Simulation summary

r²SCAN run on Sb₄SSe₅ in C2/m finished: E_form = -0.21 eV per atom
PET-OMat-S (machine-learned potential) run on Na2CaSnSTe3 in Cm finished: bulk modulus = 21 GPa
GGA-PBEsol run on CaZnGe in P4/nmm (remark: without LO-TO splitting) finished: highest optical phonon frequency at Γ = 208 cm⁻¹
SCAN0 run on MgCd₂Zn₅Te₈ in P3m1 finished: theoretical band-gap energy = 2.71 eV
HSE run on LaRuIrP₂ in I4̄m2 finished: lowest q = 0 optical phonon frequency ν_opt (minus sign if imaginary) = 80.21 cm⁻¹
GGA-PBEsol run on AuGaS₂ in P4₂/m finished: me* = 0.99 mₑ
PET-OMat-S+D3(BJ) (machine-learned potential) run on TeSe₂ in C2, uniaxial [010] strain of -1% (remark: doubtful: it relaxed to a cell whose proportions differ from the given one's by over 8%) finished: mean atomic volume = 26.8 Å3/atom
optB88-vdW run on Sr6SbAs2Br3 in C2/m finished: E_form = -1.73 eV per atom
LAK run on MgPd₂Sn in Fm3̄m finished: mean atomic volume = 17.7 Å3/atom
CAM-B3LYP run on Hg₈SSe₇ in P3m1, with the lattice vectors of Cd₈SSe₇ finished: theoretical band-gap energy = 2.12 eV
HSE run on Au3Cu in Pm-3m, -2% biaxial strain in the (110) plane finished: total energy per atom referenced to zero strain = 6.623 meV/atom, average in-plane normal stress (+ tensile, − compressive) = -3.425 GPa
HSE run on LiMgSeCl in R3m (remark: doubtful) finished: harmonic mean of the directional hole effective masses = 0.633 mₑ
r²SCAN run on half-Heusler NbCoSn finished: mean atomic volume = 17.4 Å3/atom [observed: volume = 17.53 Å³/atom (diffraction)]
MACE-MPA-0 (machine-learned potential) run on Sr₂CaBN₃ in P4/mmm finished: mean atomic volume = 17.0 Å3/atom
DD-r2SCANH run on CaZn₃Se₄ in P4̄3m finished: theoretical band-gap energy = 2.75 eV
vdW-DF3-opt2 run on YNi₃Cu₂ in P6/mmm, (0001)-plane biaxial strain: +0.75% finished: mean atomic volume = 13.8 Å3/atom
LAK run on NiAs-type magnesium selenide, biaxially strained by +3% in the (0001) plane, cell otherwise fixed finished: total energy per atom referenced to zero strain = 18.18 meV/atom, average in-plane normal stress (+ tensile, − compressive) = 4.418 GPa
MS0 run on ScIn₂YN₄ in C2/m (remark: doubtful) finished: harmonic mean of the directional hole effective masses = 0.428 mₑ
SevenNet-0 (machine-learned potential) run on NaYBi2O6 in R3 finished: mean atomic volume = 15.5 Å3/atom
GGA-PBEsol run on Ti₅NbAl₂C₄ in P3m1 finished: lowest q = 0 optical phonon frequency ν_opt (minus sign if imaginary) = 75.41 cm⁻¹, phonon-limited in-plane resistivity ρab at 300 K = 32.59 uOhm cm, c-axis ρe-ph at 300 K = 124.8 uOhm cm, electron-phonon coupling constant λ = 0.333, electron mean free path at 300 K = 6.801 nm
GGA-PBEsol run on Mg₄Zn₂S₄TeSe in Cm finished: lowest q = 0 optical phonon frequency ν_opt (minus sign if imaginary) = 56.99 cm⁻¹
PET-OMat-S (machine-learned potential) run on Nb₂PtPd in P4/mmm finished: Voigt–Reuss–Hill shear modulus = 97.86 GPa, E_VRH = 253.0 GPa, c11 = 270.0 GPa, c12 = 194.5 GPa, c13 = 135.8 GPa, c33 = 360.1 GPa
HSE run on InGa4PAs4 in R3m, +1.5% biaxial strain in the (0001) plane finished: ε⊥ (normal to the (0001) plane) = -0.657 %
HSE run on Al₄BNP₄ in R3m finished: mean atomic volume = 16.5 Å3/atom
r²SCAN run on Sn3S3Se2Te in P3m1 finished: average DOS within approximately ±0.2 eV of the Fermi level = 0.148 states/eV per atom
r2SCAN+D3(BJ) run on Zn2SnSiN4 in I-4, -2% biaxial strain in the (001) plane finished: static k value = 10.1
GGA-PBEsol run on Mg₃Hf₃Ni₅Pd in Cmm2 finished: E_form = -0.39 eV per atom
GGA-PBEsol run on scheelite-type SrMoO4 in I41/a finished: average κL at 300 K = 3.046 W/(m·K), lattice thermal conductivity κ⊥ (normal to c) at 300 K = 3.167 W/(m·K), c-axis component of the lattice thermal conductivity tensor at 300 K = 2.804 W/(m·K), κl,avg (300 K, no isotope scattering) = 3.082 W/(m·K) [observed: thermal conductivity = 4.16 W/(m K) (along c, 295 K, quoted from Flournoy and Brixner 1965), thermal conductivity = 4.2 W/(m K) (in the basal plane, 300 K), thermal conductivity = 4.2 W/(m K) (tetragonal, single crystal, along c, 300 K)]
HSE06+BSE run on La₄Sc₂O₉ in P3̄m1 finished: n_BSE(589 nm) = 2.213
GGA-PBEsol run on Y₄OS₃ in Cmmm (remark: without LO-TO splitting) finished: highest optical phonon frequency at Γ = 351 cm⁻¹
SG4 run on Cd₂Pb₂AsP₂Sb in C2 finished: mean atomic volume = 29.2 Å3/atom
r²SCAN run on Ga₆As₅Sb in P4̄m2 finished: mean atomic volume = 23.7 Å3/atom